DFT results

Crystal  Symmetry  Case  Functional  Remark  Result  experiment
TiPtAg  P4/nmm  -  HSE06  -  calculated energy gap 0.0 eV  -
CaMg$_{2}$S$_{3}$  Immm  -  PET-OMAD-S (machine-learned potential)  -  incompressibility 68 GPa  -
CdZn$_{4}$S$_{3}$Te$_{2}$  R3m  (11$\bar{2}$0) in-plane biaxial strain of -1.5%  Stillinger-Weber (force field)  -  elastic strain energy 5.031 meV atom⁻¹; average in-plane normal stress (+ tensile, − compressive) -2.239 GPa  -
CoB  P-6m2  on the lattice of RuB  LDA  -  magnetic moment per atom 0.0 Bohr magnetons per atom  -
SrSnF6  P312  +5.4% shear strain between [11-20] and [1-100]  r²SCAN  without LO-TO splitting  highest phonon wavenumber at q = 0 (without LO–TO splitting) 589 cm-1  -
Sc$_{3}$Te  Cmcm  -  r²SCAN  -  formation energy from the elements -0.7 eV/atom  -
WPt5Al4  P4/mmm  -  PBEsol  -  wavenumber of the lowest-lying optical phonon at the Brillouin zone centre (negative if imaginary) 34.32 cm-1  -
Cd$_{2}$ZnS$_{3}$  P6$_{3}$mc  -  PBEsol  -  volume 23 Å³ per atom  -
Zr3TaSi4  Pm  -  HSE06  -  calculated energy gap 0.0 eV  -
wurtzite-derived Mg$_{2}$PN$_{3}$  -  -  DD-RSH-CAM  -  calculated energy gap 6.1 eV  band gap 5.3 eV (powder, N K-edge X-ray emission and absorption spectroscopy)
KAuBr2  P63/mmc  -  PBEsol  -  mean electronic dielectric constant ε$_{∞}$ 2.571; n$_{∞}$ (orientational average) 1.603; double refraction (n$_{e}$ − n$_{o}$) 0.314  -
MoTa$_{2}$W$_{3}$  Cmm2  -  EAM (force field)  -  incompressibility 259 GPa  -
Ac$_{4}$N$_{2}$SeO$_{2}$  C2/m  -  MACE-MPA-0 (machine-learned potential)  -  formation energy from the elements -2.1 eV/atom  -
Ca$_{2}$C$_{3}$  C2/m  -  HSE06  -  calculated energy gap 1.8 eV  -
HgMg$_{4}$S$_{5}$  I$\bar{4}$m2  -  r²SCAN  -  volume 23 Å³ per atom  -
CaRh2GaSi  I4mm  at 15 GPa  PBEsol+DMFT  -  largest persistent d-electron local moment in the paramagnet 0.009 μB; instantaneous d-shell moment (maximum over sites) 1.119 μB; m*/m$_{band}$ 1.034  -
Hg$_{3}$MgZn$_{3}$Se$_{7}$  P1  -  SOGGA  -  calculated energy gap 0.3 eV  -
ZrTiPd  P4/nmm  -  HSE06  -  calculated energy gap 0.0 eV  -
TiV$_{2}$TaC$_{4}$  R3m  -  PBEsol  -  C$_{33}$ 549.7 GPa; C$_{44}$ 238.5 GPa; Poisson's ratio (Hill) 0.219; polycrystalline P-wave velocity 8.549 km/s; v$_{t}$ (polycrystal) 5.128 km/s; Debye temperature (elastic) 794.8 K  -
PbGe$_{3}$Si$_{2}$N$_{8}$  R$\bar{3}$m  -  HSE06  -  calculated energy gap 1.9 eV  -
NaLi3B2F10  C2/m  +0.5% biaxial strain in the (001) plane  WC  -  volume 11 Å³ per atom  -
BaCaSb  P4/nmm  -  HSE12s  -  volume 37 Å³ per atom  -
YAlSi  P$\bar{6}$2m  -  PET-OMAD-S (machine-learned potential)  -  volume 19 Å³ per atom  YAlSi (Cmcm): volume 19.57 Å³/atom (diffraction)
Sc$_{2}$Zr$_{2}$Ag  I4/mmm  -  rev-vdW-DF2  -  formation energy from the elements -0.1 eV/atom  -
WAlSe3S  Amm2  -  r²SCAN  -  formation energy from the elements -0.5 eV/atom  -
Hf$_{2}$AuC  R3m  -  HSE06  -  formation energy from the elements -0.7 eV/atom  -
NaAcSbH  P$\bar{6}$m2  -  r²SCAN  -  formation energy from the elements -0.8 eV/atom  -
ZrMo$_{2}$AlN$_{4}$  P3m1  fixed WMo$_{2}$AlN$_{4}$ cell  HISS+SOC  -  mean density of states in a window of roughly ±0.2 eV centred on E$_{F}$ 0.324 states/eV per atom  -
Si$_{4}$GeSn$_{3}$  Pmm2  external pressure of 1 GPa  LDA  -  volume 25 Å³ per atom  -
BiSeO  I4/mmm  -  MACE-MPA-0 (machine-learned potential)  -  formation energy from the elements -0.9 eV/atom  -
Y$_{3}$Au$_{2}$In  P4/mmm  (100) in-plane biaxial strain of +1%  PET-OMat-S (machine-learned potential)  without LO-TO splitting  highest phonon wavenumber at q = 0 (without LO–TO splitting) 152 cm-1  -
WNi$_{3}$Mg$_{2}$  P4/mmm  -  HSE06  -  volume 13 Å³ per atom  -